Computed values

- BaSrTi2O6 [R3m], -3% biaxial strain in the (0001) plane: PBE mean atomic volume 12.3 Å³/atom
- GaAlN2 [P3m1], -0.75% biaxial strain in the (0001) plane: PBE mean atomic volume 11.1 Å³/atom
- D022 VPd3 [No. 139]: PBE (remark: not the ground state) mean atomic volume 14.7 Å³/atom [experiment: volume 14.34 Å³/atom (diffraction)]
- scandium aluminate [No. 12], -1.5% biaxial strain in the (001) plane: rigid-ion Morse (force field) mean atomic volume 10.2 Å³/atom [experiment: unstrained ScAlO3 (Pnma): volume 9.30 Å³/atom (293 K, diffraction)]
- TiMo2Si6 [No. 21]: PBEsol mean atomic volume 13.4 Å³/atom
- PtNiSi2 [Pmc21], -3% uniaxial strain along [001]: PBE mean atomic volume 13.6 Å³/atom
- Al2SeS [P-6m2]: PET-OMAD-S+D3(BJ) (machine-learned potential) mean atomic volume 21.9 Å³/atom
- BaCuTeF [No. 129]: PET-MAD-S 1.6 (machine-learned potential) mean atomic volume 22.9 Å³/atom
- BePdF6 [No. 148], -3.6% biaxial strain in the (0001) plane: SevenNet-l3i5 (machine-learned potential) mean atomic volume 9.9 Å³/atom
- Ag2I3 [No. 167], at 4.5 GPa: PET-MAD-S 1.6 (machine-learned potential) mean atomic volume 28.5 Å³/atom
- PbSrRu2O6 [Fm-3m], at 3 GPa: MACE-MPA-0 (machine-learned potential) mean atomic volume 12.6 Å³/atom
- CuSe [F-43m]: r2SCAN mean atomic volume 20.1 Å³/atom [experiment: CuSe (P63/mmc): volume 19.31 Å³/atom (diffraction)]
- Ta3SbO10 [No. 6], -1.6% uniaxial strain along [100]: MACE-MPA-0 (machine-learned potential) mean atomic volume 16.9 Å³/atom
- Ca3Cu2O4Cl2 [No. 139], -1.2% uniaxial strain along [001]: PBE mean atomic volume 14.9 Å³/atom
- ruthenium oxide [No. 136], at 9 GPa: GFN1-xTB (tight binding) mean atomic volume 10.1 Å³/atom [experiment: RuO2 (P42/mnm) at ambient pressure: volume 10.45 Å³/atom (diffraction)]
- HgZn3Te4 [No. 156]: PET-MAD-S 1.6 (machine-learned potential) mean atomic volume 30.2 Å³/atom